First-principles data

Within SOGGA11, Ru2Co11NiZn2 (space group I4/mmm) (+2% biaxial strain in the (001) plane) is found to have a density of states N(E) averaged over approximately E$_{F}$ ± 0.4 eV of 1.664 states/eV per atom, a spin polarization around the Fermi energy of -23.17 % and a largest local spin magnetic moment μ$_{spin}$ of 1.426 Bohr magnetons. monoclinic Ag$_{2}$Au$_{3}$In (space group C2) was studied in AM05, where its computed bandgap energy equals 0.0 eV. Within HSE, monoclinic GaB$_{3}$NP$_{3}$ (space group Pm) (remark: doubtful: it includes the strain energy of another functional's geometry) is found to have a ΔE$_{f}$ of -0.1 eV atom⁻¹. Within r²SCAN, rhombohedral Y$_{4}$HfSi$_{3}$O$_{14}$ (space group R-3m) is found to have a computed bandgap energy of 4.5 eV. Pb6SSeTe4 (space group Cm) was studied in r2SCAN+rVV10 (remark: doubtful), where its directionally averaged hole effective mass (harmonic mean) equals 0.145 mₑ. Within optPBE-vdW, monoclinic C$_{28}$H$_{20}$F$_{4}$N$_{6}$ (space group P2$_{1}$/m) (external pressure of 3 GPa) (remark: doubtful: the cell isn't fully relaxed) is found to have a V/N of 9 Å3/atom. When C28H20F4N6 (P21/m) at ambient pressure is measured, the volume is 10.30 Å³/atom (200 K, diffraction). Within r²SCAN, hexagonal UFeGa (space group P-62m) (uniaxially strained by +2.4% along [0001]) (remark: doubtful) is found to have a net spin moment of 0.2 μB/atom. CaSn2S3 (space group P-3m1) was studied in LDA (remark: without LO-TO splitting), where its maximum zone-center phonon frequency (no LO-TO splitting) equals 260 cm⁻¹.